Neutral antisite Pt on the Mg sublattice in trigonal AlCuPtY3Mg3 (P3) (27-atom cell) was studied in r2SCAN meta-GGA, where its mean outward shift of the defect site's first shell of neighbours equals -0.084 Å and its largest shift of a host atom equals 0.276 Å. monoclinic germanium carbide (P2/m) was studied in HSE06+D3(BJ), where its computed widest gap near the Fermi level equals 0.327 eV and its computed gap between filled and empty levels equals 0.327 eV. Within DFT-LDA, a neutral Si vacancy in orthorhombic barium monosilicide (Pnma) (32-atom cell, Si-rich) (remark: doubtful: it includes the strain energy of another functional's geometry) is found to have a formation energy of 1.81 eV. A thin (0001)-oriented layer of Ag3Mg (about 7 Å thick, with Zn for the outermost Ag) was studied in GGA-PBEsol, where its work function equals 4.27 eV. orthorhombic Al2Sc3Lu3N (Fmm2) was studied in HSE06 hybrid DFT, where its volume equals 21.1 Å³/atom. Within r2SCAN+D3(BJ)-ATM, a neutral In vacancy (site 2 of 8) in rhombohedral In8As3Sb5 (R3m) (48-atom cell) (remark: doubtful: the moment doesn't fit the electron count, so bands are partly filled on this k-mesh) is found to have a net spin moment of the cell of 0.760 μB and a largest spin moment on one atom of 0.091 μB. Within r2SCAN meta-GGA, 2H-barium nickel trioxide (P63/mmc) is found to have a volume of 13.2 Å³/atom. As measured, it has a volume of 13.20 Å³/atom (diffraction). Within GGA-PBEsol, Au on the Cd site in wurtzstannite copper cadmium germanium sulfide (1 in 4) is found to have a computed widest gap near the Fermi level of 0.416 eV and a computed gap between filled and empty levels of 0.000 eV. When undoped Cu2CdGeS4 (orthorhombic, Pmn21) is measured, the band gap is 2.05 eV. The (100) surface of PtTe5 (P2/m) (10.2 Å film) was studied in HISS (remark: doubtful: it includes the strain energy of another functional's geometry), where its surface energy equals 0.28 J/m2. Within PBEsol+SOC, monoclinic Be8PO7 (Cc) (middle pair) (remark: doubtful: it includes the strain energy of another functional's geometry) is found to have an interaction energy of the pair (negative for attraction) of -1.251 eV. Pb on the Al site (13-fold site) in hexagonal Al9Mn3Si (P63/mmc) (1 in 18) was studied in r2SCAN meta-GGA, where its lattice constant a equals 7.551 Å, its lattice constant c equals 7.764 Å, its mean distance from the doped site to its 13 nearest neighbours equals 2.934 Å and its change in volume per atom equals 3.215 %. monoclinic Ag2SiSe3 (P21/c) was studied in N12 (remark: doubtful: it includes the strain energy of another functional's geometry), where its formation energy equals -0.23 eV/atom. Au on the Pd site in a sheet of PdGeS3 (1 in 4) was studied in HSE06 hybrid DFT (remark: doubtful: it includes the strain energy of another functional's geometry), where its substitution energy equals 1.90 eV. Within WC, alpha-germanium(IV) nitride (remark: doubtful: it includes the strain energy of another functional's geometry) is found to have a formation energy of -0.11 eV/atom. Experimentally, Ge3N4 (phase not stated) has a formation enthalpy of -15.1 kcal/mol (298 K). The (001) surface of InAl8 (I4/mmm) (6.0 Å film) was studied in r2SCAN meta-GGA, where its work function equals 4.53 eV. Within GGA-PBEsol, V3W2Al (P4/mmm) is found to have a formation energy of -0.12 eV/atom.